According to DFT-PBEsol, CsKTe (space group R-3m) has a GH of 5.34 GPa, a Young's modulus (Voigt–Reuss–Hill average) of 13.96 GPa, an elastic constant C11 of 18.16 GPa, an elastic constant C12 of 8.01 GPa and an elastic constant C13 of 9.02 GPa.

According to WC, K2TiRuC6 (potassium titanium ruthenium carbide) (space group Fm-3m, No. 225) (same cell size and shape as K2TiRuO6) has a DOS near EF (about ±0.2 eV) of 0.433 states/eV per atom.

According to BLYP, FeGa2 intermetallic (space group Pmmm, No. 47) has a DOS near EF (about ±0.4 eV) of 0.655 states/eV per atom and a largest local magnetic moment (spin contribution) of 1.374 Bohr magnetons.

At the PET-OMat-S (machine-learned potential) level, Ga3AlBi3N (gallium aluminum bismuth nitride) (space group Pmm2, No. 25) (remark: without LO-TO splitting) shows a highest phonon wavenumber at q = 0 (without LO–TO splitting) of 655 cm^-1.

According to PET-OMat-S (machine-learned potential), NbFeIr6 intermetallic (space group P-6m2, No. 187) (remark: not the ground state) has an atomic volume of 14.6 Å³ per atom.

According to hybrid DFT (HSE06), Zn5CdS4Se2 (space group P3m1, No. 156) has a CBM effective mass of 0.18 m₀.

At the hybrid DFT (HSE06) level, TiNb3CN3 (space group P4mm, No. 99) shows a DOS near EF (about ±0.2 eV) of 0.353 states/eV per atom.

At the PET-OMAD-S (machine-learned potential) level, Ba2RuH6 (barium ruthenium hydride) (space group Fm-3m, No. 225) shows an E_form of -0.58 eV atom⁻¹.

According to PET-OMAD-S (machine-learned potential), CsRb3K2As2 (space group P3m1) (at 3 GPa) (remark: without LO-TO splitting) has a highest phonon wavenumber at q = 0 (without LO–TO splitting) of 165 cm^-1.

According to PET-OMat-S (machine-learned potential), Mn4Zn3GaSi4 (manganese zinc gallium silicide) (space group Amm2, No. 38) (same cell size and shape as Mn4Zn3GaGe4) (remark: without LO-TO splitting) has a highest phonon wavenumber at q = 0 (without LO–TO splitting) of 338 cm^-1.

According to PET-OMAD-S+D3(BJ) (machine-learned potential), SbTeS (space group P-1, No. 2) has a maximum zone-centre phonon frequency ω_max of the modelled cell of 312.0 cm^-1.

Measurements on YSi2 (P6/mmm) find a volume of 17.71 Å³/atom (diffraction). According to DFT (LDA), hexagonal YSi2 has an atomic volume of 18.2 Å³ per atom.

According to r2SCANh+SOC, ZnHgCd2STe3 (space group Amm2, No. 38) has a calculated minimum direct band gap of 0.498 eV.

According to DFT (r2SCAN), LuNi2Si2 (lutetium nickel silicide) (space group I4/mmm, No. 139) (-2% uniaxial deformation along [100]) has a calculated band gap of 0.00 eV.

According to WC, Li3Tl intermetallic (space group Fm-3m, No. 225) has a DOS near EF (about ±0.2 eV) of 0.390 states/eV per atom and a mean magnitude of the group velocity on the Fermi surface of 8.476 10⁵ m/s.

At the DFT (r2SCAN) level, LuCo2Ge2 (space group I4/mmm) shows a lowest optical phonon frequency at Γ (imaginary shown as negative) of 104.2 cm^-1.

At the DFT-PBEsol level, TaHfCSb (space group P6_3mc, No. 186) shows an E_form of -0.63 eV atom⁻¹.

At the DFT (r2SCAN) level, BaInAl2Ge (barium indium aluminum germanide) (space group Imm2, No. 44) shows an atomic volume of 25.0 Å³ per atom.

According to DFT (LDA), Hf2BTe (space group R-3m, No. 166) has an atomic volume of 18.0 Å³ per atom.

At the DFT-PBEsol level, ZnHgSTe (space group I2_12_12_1, No. 24) (+0.75% uniaxial deformation along [001]) shows an atomic volume of 26.3 Å³ per atom.

According to HSE06+BSE, CsMgBiBr6 (cesium magnesium bismuth bromide) (space group P312, No. 149) has an Eb^exc of the direct-exciton ground state of 1.096 eV, an E_opt (first bright exciton) of 3.345 eV and a refractive index at λ = 589 nm from the Bethe–Salpeter equation of 2.123.

According to rev-vdW-DF2, NiBi2 intermetallic (space group C2/m, No. 12) (+2.4% uniaxial deformation along [001]) has a lowest optical phonon frequency at Γ (imaginary shown as negative) of 46.97 cm^-1.

At the PET-MAD-S 1.6 (machine-learned potential) level, In2Ga2AlSb5 (indium gallium aluminum antimonide) (space group R3m, No. 160) (remark: without LO-TO splitting) shows a highest phonon wavenumber at q = 0 (without LO–TO splitting) of 313 cm^-1.

According to MACE-MPA-0+D3(BJ) (machine-learned potential), CaLa2TiO6 (space group C2/m) has a GH of 54.74 GPa, a Young's modulus (Voigt–Reuss–Hill average) of 145.1 GPa, a Voigt-Reuss-Hill Poisson ratio ν_VRH of 0.326, a longitudinal sound velocity vl (polycrystalline) of 6.112 km s⁻¹, a speed of sound (shear waves, polycrystal) of 3.109 km s⁻¹ and a Debye temperature from elastic constants of 435.2 K.